Simulation summary

In₂B₂N₃As (space group #160), at 1 GPa | DFT-LDA | volume 11.8 Å³/atom
WMo₂ReS₈ (space group #156) | PBE+D3(BJ) | lattice constant a 3.148 Å | lattice constant c 24.01 Å | density 6.593 g/cm³ | mean distance to the nearest neighbour 2.400 Å | shortest distance from Mo to its first shell of neighbours 2.399 Å | longest distance from Mo to its first shell of neighbours 2.401 Å
SbNbS₄ (space group #156), on the lattice of SbVS4 | PBE+D3(BJ) | density of states within about 0.2 eV of the Fermi level 0.593 states/eV per atom
HfSi (space group #65) | DFT-LDA | density 10.34 g/cm³ | mean distance to the nearest neighbour 2.706 Å | lattice constant a 3.837 Å | lattice constant b 4.531 Å | lattice constant c 3.815 Å | mean distance from the Hf site to its 12 nearest neighbours 2.879 Å; vs measured: HfSi (FeB type, Pnma): density 10.27 g/cm³
Mn₃SnC (space group #166) | DFT-LDA | density of states within about 0.4 eV of the Fermi level 0.939 states/eV per atom | largest spin moment on one atom 1.398 μB; vs measured: Mn3SnC (cubic antiperovskite, Pm-3m): ordered moment 2.3 μB (for Mn, 6 K, neutron powder diffraction)
HfWO₄ (space group #7), +1% uniaxial strain along [001] | PW91 | density of states within about 0.4 eV of the Fermi level 0.345 states/eV per atom
Sb₂AsPO₈, free-standing 2D crystal | HSE06@PBE (remark: doubtful) | electron affinity 2.37 eV
RhCo (space group #166), +2.4% biaxial strain in the (11-20) plane | DFT (PBE) | strain normal to the (11-20) plane -1.324 %
HfOs (space group #221), -2% biaxial strain in the (111) plane | rev-vdW-DF2 | density of states within about 0.2 eV of the Fermi level 0.145 states/eV per atom | energy relative to the unstrained cell 17.90 meV/atom | mean in-plane stress, positive in tension -8.675 GPa
yellow-phase CsPbI₃ | PBE0@PBE | calculated band gap 3.83 eV
MgZn₇S₆Se₂ (space group #156), -3% biaxial strain in the (0001) plane | r2SCAN meta-GGA | hole mass (harmonic mean over directions) 0.437 m_e | energy relative to the unstrained cell 18.36 meV/atom | mean in-plane stress, positive in tension -4.785 GPa
delafossite CuScO2 (space group R-3m) | DFT (PBE) | volume 13.1 Å³/atom; vs measured: volume 12.75 Å³/atom (diffraction)
TeCrO₆ (space group #6) | DFT (PBE) (remark: doubtful) | hole mass (harmonic mean over directions) 7.224 m_e
CuAu-ordered GaP₀.₅As₀.₅ (space group #115) | DFT (PBE) | lattice constant a 3.976 Å | lattice constant c 5.627 Å | density 4.580 g/cm³ | mean distance to the nearest neighbour 2.421 Å | shortest distance from Ga to its first shell of neighbours 2.406 Å | longest distance from Ga to its first shell of neighbours 2.466 Å
ordered Ga₀.₂₅Al₀.₇₅N (space group #156), +3% biaxial strain in the (0001) plane | DFT (PBEsol) | static dielectric constant 9.7
TaMoW₂ (space group #216) | rev-vdW-DF2 | calculated band gap 0.00 eV
In₂ScAlN₄ (space group #8) | DFT (PBE) | mean electron effective mass 0.18 m_e
Hf₂PtS₅Se, free-standing 2D crystal, -1% uniaxial strain in its plane, at right angles to a shortest lattice vector | HSE06@PBE (remark: doubtful: the result may have an error that comes from the set-up or the analysis) | calculated smallest direct gap 2.121 eV
fcc Cu | PET-OMAD-S (machine-learned potential) | bulk modulus 152 GPa; vs measured: bulk modulus 137.8 GPa
α-WO₃ (space group #129) | PET-MAD-S 1.6 (machine-learned potential) | volume 13.9 Å³/atom; vs measured: volume 13.83 Å³/atom (diffraction)
Pb₂Si₂CGe₃ (space group #6) | r2SCAN meta-GGA | density 6.388 g/cm³ | mean distance to the nearest neighbour 2.250 Å | lattice constant a 5.711 Å | lattice constant b 3.984 Å | lattice constant c 8.002 Å | β of the conventional cell 90.30 °
Ga₂Al₅As₇ (space group #5), +3% biaxial strain in the (100) plane | PBE0@PBE | calculated smallest direct gap 2.400 eV
ordered Sn₀.₂Si₀.₈C (space group #44), -1% biaxial strain in the (001) plane | HSE06@PBE | calculated band gap 1.59 eV
ordered Hf₀.₅Zr₀.₅O₂ (space group #7) | mBJ | calculated smallest direct gap 5.266 eV
ScBi2FeO6 (space group R3) | DFT (PBE) (remark: doubtful) | mean electron effective mass 3.78 m_e
TiIn (space group #123), +0.75% uniaxial strain along [100] | SevenNet-0 (machine-learned potential) | volume 19.2 Å³/atom
AuPdIn8 (space group C222) | DFT (PBE) | formation energy -0.17 eV/atom
AuInBr4 (space group C2/m) | DFT-LDA (remark: doubtful) | hole mass (harmonic mean over directions) 1.433 m_e
AuCu₃OS (space group #160) | DFT (PBE) | lowest optical phonon at the zone centre (negative if imaginary) 27.67 cm⁻¹
ordered In₀.₅Ga₀.₅P (space group #156) | PET-OMAD-S (machine-learned potential) | lowest optical phonon at the zone centre (negative if imaginary) 56.36 cm⁻¹
A-type La₂O₃, -4.5% biaxial strain in the (11-20) plane | GW (G0W0@PBE) | calculated band gap 4.85 eV; vs measured: unstrained La2O3 (P-3m1): band gap 6.0 eV (indirect, approximate)
Sr2ZrTiO6 (space group I4/m) | DFT (PBEsol) | density 5.370 g/cm³ | mean distance to the nearest neighbour 2.095 Å | lattice constant a 5.607 Å | lattice constant c 8.072 Å | shortest distance from Ti to another atom 1.957 Å